Computed values

We ran PET-OMATPES (a learned potential that was trained on r2SCAN), at its own relaxed structure and not DFT's on GaF3 in R-3c and found that its ΔH$_f$ is -2.88 eV atom⁻¹. As measured, it has a formation enthalpy of -1163 kJ/mol, or -3.0134 eV/atom (hexagonal).

We ran r2SCAN+rVV10 on wittichenite (Cu$_3$BiS$_3$) and found that its ΔH$_f$ is -0.29 eV atom⁻¹. In experiments on it, the formation enthalpy is -210 kJ/mol (at 298 K, by electromotive force measurements).

When FeOCl (ferric oxychloride) in Pmmn is calculated with PBE+D3 (remark: D3 may have made this false), the unit-cell edge length a is 3.361 Å, the unit-cell parameter b is 3.667 Å and the c-axis length is 7.948 Å. In experiments on it, a = 3.79 Å (on the paper's own axes).

When 1T-zirconium(IV) sulfide in P-3m1 is calculated with GGA-PBEsol, the average volume per atom is 22.4 Å³/atom.

We ran optB86b-vdW on MgIn2S4 in Imma and found that its ΔH$_f$ is -0.89 eV atom⁻¹.

We ran revTPSS on Be (beryllium) in P6$_3$/mmc and found that its unit-cell edge length a is 2.262 Å and its c-axis length is 3.558 Å. Experimentally, it has a = 2.285, c = 3.583 Å (hcp).

When Li$_2$B$_4$O$_7$ (LTB) in I4$_1$cd is calculated with RPBE (remark: it relaxed far from the starting structure), the isotropic shear modulus is 40.2 GPa, the isotropic modulus of elasticity E is 91.7 GPa, the Poisson's ratio of a randomly oriented polycrystal is 0.140, the elastic stiffness constant C$_{11}$ is 118 GPa, the elastic stiffness constant C$_{12}$ is 15.9 GPa and the elastic stiffness constant C$_{13}$ is 27.6 GPa. In the lab, it shows a C11 of 130.9 GPa (tetragonal), a C12 of 1.5 GPa (tetragonal) and a C13 of 30 GPa (single crystal).

When PbBrF in P4/nmm is calculated with RPBE (remark: it relaxed far from the starting structure), the unit-cell edge length a is 4.178 Å and the c-axis length is 10.362 Å. Experimentally, it has a = 4.18, c = 7.59 Å.

When sylvanite AuAgTe$_4$ is calculated with optB86b-vdW (remark: the same as without the splitting, since it is a metal in optB86b-vdW), the maximum phonon frequency at Γ with the non-analytical term correction is 163 cm^-1.

We ran BEEF-vdW on bcc potassium metal and found that its longitudinal sound speed is 2.49 km/s, its shear-wave speed is 1.14 km/s and its Debye temperature θ$_D$ is 83.9 K. Measurements on K (Im-3m) find a longitudinal speed of sound of 2.23 km/s (298 K), a transverse speed of sound of 1230 m/s (bcc) and a Debye temperature of 91 K (compiled low-temperature limit).

When Fe$_3$Si (triiron silicide) in Fm-3m is calculated with vdW-DF-cx, the isotropic shear modulus is 108 GPa, the isotropic modulus of elasticity E is 281 GPa, the Poisson's ratio of a randomly oriented polycrystal is 0.299, the elastic stiffness constant C$_{11}$ is 315 GPa, the elastic stiffness constant C$_{12}$ is 192 GPa and the elastic stiffness constant C$_{13}$ is 192 GPa. In the lab, Fe3Si (Fm-3m) shows a shear modulus of 88 GPa (experimental value quoted from Rausch and Kayser), a Young's modulus of 200 GPa (polycrystal, 293 K, flexural resonance), a C11 of 234.09 GPa (DO3) and a C12 of 156 GPa (single crystal, 293 K, ultrasonic).

We ran revPBE on cubic thallium manganese chloride and found that its elastic stiffness constant C$_{33}$ is 45.0 GPa, its elastic stiffness constant C$_{44}$ is 14.5 GPa and its elastic stiffness constant C$_{66}$ is 14.5 GPa.

We ran HSE on Mo$_3$Mn$_2$O$_8$ in P6$_3$mc (DFT+U geometry obtained with the r2SCAN functional) and found that its calculated band-gap energy is 2.61 eV.

When ZnSO4·7H2O in P212121 is calculated with r2SCAN+rVV10, the isotropic shear modulus is 11.2 GPa, the isotropic modulus of elasticity E is 29.7 GPa, the Poisson's ratio of a randomly oriented polycrystal is 0.332, the elastic stiffness constant C$_{11}$ is 41.3 GPa, the elastic stiffness constant C$_{12}$ is 25.1 GPa and the elastic stiffness constant C$_{13}$ is 24.5 GPa.

We ran vdW-DF2 on skutterudite cobalt triarsenide and found that its ΔH$_f$ is -0.12 eV atom⁻¹.

When Bi12TiO20 in I23 is calculated with rev-vdW-DF2, the bulk modulus B is 59 GPa.